With r²SCAN+D3(BJ), we obtain for Cd2SSe (R3m) a calculated E_g of 1.2 eV. Calculations on YSc₂N₃ (I4/mmm, no. 139) with SevenNet-l3i5 (machine-learned potential) yield an E_f of -1.8 eV atom⁻¹. Calculations on a neutral H vacancy in MgH4O2Cl2 (C2/m) (36-atom cell) with DFT (PBE) yield a net spin magnetic moment per cell of 1 Bohr magnetons and a largest on-site spin moment of 0.554 Bohr magnetons. Calculations on In₃GaN₂As₂ (Pm, no. 6) with SevenNet-l3i5 (machine-learned potential) yield a VRH shear modulus G of 18.49 GPa, a modulus of elasticity (Hill average) of 50.70 GPa, a highest zone-center phonon frequency of the computed cell of 439.4 cm-1, a mixing enthalpy with respect to Pmn21 In₂NAs and Pmn21 Ga₂NAs of 30.61 meV atom⁻¹, a ν (Hill average) of 0.371 and a H_V (empirical estimate) of 2.793 GPa. Calculations on W substituting for Ru in RuO2 (P42/mnm) (1 in 8) with DFT (PBE) yield an average DOS within approximately ±0.4 eV of the Fermi level of 0.644 states/eV per atom. Calculations on MnFe3 (R-3m) with PET-OMat-S (machine-learned potential) yield a C44 of 69.60 GPa, a ν (Hill average) of -0.218, a polycrystalline longitudinal sound velocity of 3.819 km s⁻¹, a polycrystalline transverse sound velocity of 2.933 km s⁻¹ and a Debye characteristic temperature from elastic data of 424.1 K. With HSE06 hybrid DFT, we obtain for a neutral I-site vacancy (VI) in SbI₃ (antimony(III) iodide) (P3̄1m, no. 162) (24-atom supercell) a calculated largest spacing between adjacent energy levels near the Fermi level of 0.679 eV, a calculated E_LUMO − E_HOMO of 0.620 eV, a net spin magnetic moment per cell of 1 Bohr magnetons and a largest on-site spin moment of 0.144 Bohr magnetons. Experiment gives undoped SbI3 (R-3) a band gap of 2.1 eV (single crystal, 295 K, optical absorption). Calculations on the (100) facet of CoNi₂Si₆ (I4/mmm, no. 139) (7.6-Å-thick slab) with DFT (PBE) (remark: doubtful: it includes the strain energy of another functional's geometry) yield a specific surface energy of 1.3 J m-2. With DFT-LDA, we obtain for CdHg₂Zn₅S₈ (Pm, no. 6) an orientationally averaged effective hole mass (harmonic average) of 0.321 m_0 and a mixing enthalpy with respect to Pm Hg₃Zn₅S₈ and Pm Cd₃Zn₅S₈ of 0.126 meV atom⁻¹. Calculations on a two-dimensional structure of In₄Se₃S (Cm, no. 8) (thickness 1 layer) with r²SCAN+D3(BJ) yield a cleavage energy E_cl of 0.3 J m-2. Calculations on neutral B on the P site (BP) in B₆N₅P (R3, no. 146) (48-atom supercell) with DFT (PBE) yield a calculated largest spacing between adjacent energy levels near the Fermi level of 2.865 eV and a calculated E_LUMO − E_HOMO of 0.369 eV. With DFT (PBEsol), we obtain for the (001) facet of monoclinic gallia (5.6-Å-thick slab) a calculated E_g of 1.4 eV. Experiment gives bulk Ga2O3 (β, C2/m) an optical gap of 4.7 eV (single crystal, (001) face, UV transmission).